DFT results

At the DFT (r2SCAN) level, rhombohedral Ga₄AlN₂As₃ (space group R3m) (under 5 GPa) shows an average volume per atom of 16.9 Å3/atom.
At the hybrid DFT (HSE06) level, hexagonal Na₃Ca₃Sb₂Bi (space group P6̄2m) shows an electron band mass of 0.13 mₑ.
According to DFT (PBEsol), rhombohedral Y₂CoCrO₆ (space group R3̄) (cell parameters taken from La₂CoCrO₆) has an isotropic shear modulus μ (Hill approximation) of 66.30 GPa, a Young's modulus (Voigt–Reuss–Hill average) of 166.2 GPa, an elastic stiffness coefficient c11 of 271.8 GPa, an elastic stiffness coefficient c12 of 113.4 GPa, an elastic stiffness coefficient c13 of 51.33 GPa and an elastic stiffness coefficient c33 of 130.4 GPa.
At the optB88-vdW level, rutile MgF2 (space group P42/mnm) (remark: doubtful: the differences between the cells may be largely numerical noise or rounding; without LO-TO splitting) shows a highest-frequency Γ mode without LO–TO splitting of 511 cm-1. Measurements on it find a highest zone-centre phonon of 515 cm⁻¹ (polarized Raman scattering at room temperature).
At the PET-OMat-S (machine-learned potential) level, orthorhombic RuPN (space group Pmn2₁) (Pmn21 atomic arrangement) shows an average volume per atom of 11.6 Å3/atom.
At the DFT (r2SCAN) level, TaPd4 (space group I4/m) (on the lattice of TaNi4) shows a mean density of states in a window of roughly ±0.2 eV centred on EF of 0.555 states/eV per atom.
At the optB86b-vdW level, Nb3WCo2Si4 (space group C2) shows a mean density of states in a window of roughly ±0.2 eV centred on EF of 0.550 states/eV per atom.
At the r2SCAN+D3(BJ) level, C6H5I2N (space group P212121) (-1% biaxial strain in the (010) plane) shows an a-axis lattice constant of 4.345 Å, a b of 10.96 Å, a unit cell dimension c of 16.76 Å, a D_calc of 2.870 g/cm^3, a nearest-neighbor distance averaged over all atoms of 1.279 Å and a shortest center-to-vertex distance in the H coordination polyhedron of 1.012 Å. In the lab, C6H5I2N (P212121) shows a = 4.387, b = 10.963, c = 16.978 Å (200 K, diffraction, on the paper's own axes).
According to hybrid DFT (HSE06), Cr4VSe8 (space group P-3m1) has a highest spin magnetic moment among all atomic sites of 3.090 Bohr magnetons.
At the DFT (LDA) level, hexagonal Ti₆PdSe₂ (space group P6̄2m) (remark: doubtful: it includes the strain energy of another functional's geometry) shows an E_form of -0.71 eV per atom.
At the EAM (force field) level, tetragonal TiPt₉Cu₂ (space group I4/mmm) (I4/mmm-type order, 67% pairs of dissimilar atoms) shows a bulk elastic modulus of 257 GPa.
According to DFT (PBEsol), cubic Gd₃SnS (space group Pm3̄m) has a D_calc of 7.602 g/cm^3, a nearest-neighbor distance averaged over all atoms of 2.784 Å, an a-axis lattice constant of 5.142 Å and a mean bond length between the S site and its 6 nearest neighbours of 2.571 Å.
According to DFT (r2SCAN), HfZrSiGe (space group P21/m) has a D_calc of 8.648 g/cm^3, a nearest-neighbor distance averaged over all atoms of 2.609 Å, an a-axis lattice constant of 5.324 Å, a b of 3.773 Å, a unit cell dimension c of 7.560 Å and a β angle of the conventional unit cell of 110.5 degrees.
According to hybrid DFT (HSE06), Co3Ni2 (space group P4/mmm) (+1.5% biaxial strain in the (110) plane) has a magnetization M of 1.41 μB/atom. Measurements on unstrained Co0.6Ni0.4 (alloy, Fm-3m) find a saturation moment per atom of 1.33 μB.
At the r2SCAN+rVV10 level, trigonal Pb₂CdBr₆ (space group P3̄1m) ([112̄0] axis strained uniaxially by -1.5%) shows an average volume per atom of 33.2 Å3/atom.
At the AM05 level, monoclinic Cu₂Te₂Se (space group C2/m) (remark: doubtful: it includes the strain energy of another functional's geometry) shows an E_form of 0.03 eV per atom.
According to MACE-MPA-0 (machine-learned potential), tetragonal PbHg₄S₃Te₂ (space group I4/mmm) has an average volume per atom of 26.3 Å3/atom.
According to DFT (PBEsol), tetragonal K₃Mg₂F₇ (space group I4/mmm) ((001) plane strained biaxially by -3%, remaining dimensions unchanged) has a theoretical minimum direct band gap of 7.311 eV.
According to rev-vdW-DF2, NbCr2Se5S (space group Cm) (+1% uniaxial strain along [010]) has a mean density of states in a window of roughly ±0.2 eV centred on EF of 0.448 states/eV per atom, a spin polarization near the Fermi level of 29.44 %, a highest spin magnetic moment among all atomic sites of 2.507 Bohr magnetons, an energy difference ΔE with respect to the unstrained lattice of 0.490 meV/atom and an applied uniaxial stress (σ > 0 for tension) of 1.013 GPa.
According to DFT (PBEsol), monoclinic Ag₃HfBr₇ (space group Cm) has a hole effective mass (harmonic mean over directions) of 1.541 mₑ.
According to DFT (PBEsol), orthorhombic BiSbO₄ (space group Cmc2₁) has an E_form of -1.44 eV per atom.
At the DFT (r2SCAN) level, Hf4Si2AsS (space group P-6m2) (remark: doubtful) shows a RI at 589 nm of 2.863 and an extinction coefficient at 589 nm of 3.002.
According to HISS, triclinic C₁₈H₄F₄N₄S₄ (space group P1̄) (under 4.5 GPa) has a theoretical energy band gap of 1.76 eV.
At the MS1 level, tetragonal Ba₂PdHg₃Ga₄ (space group P4̄m2) (cell parameters taken from Ba₂PdAu₃Ga₄) shows a theoretical energy band gap of 0.00 eV.